formula	symmetry	method	result	experiment
monoclinic Ge1 In2 Na2 S6	Cc, No. 9	r2SCAN0	calculated smallest direct gap 4.45 eV	band gap = 3.17 eV (powder, 298 K, UV-vis diffuse reflectance)
tetragonal CsO2	I4/mmm	DFT-HSE06	atomic volume 25 Å³/atom	volume = 24.55 Å³/atom (diffraction)
EuWO4	I41/a	DFT-PBEsol	unit-cell edge length a 5.330 Å; c lattice constant 11.549 Å	a = 5.411, c = 11.936 Å (scheelite type)
orthorhombic Bi1 Er1 O9 W2	Pnma, No. 62	vdW-DF-cx	unit-cell edge length a 31.908 Å; lattice parameter b 5.627 Å; c lattice constant 3.919 Å	a = 32.112, b = 5.64, c = 3.958 Å (293 K, diffraction, on the paper's own axes)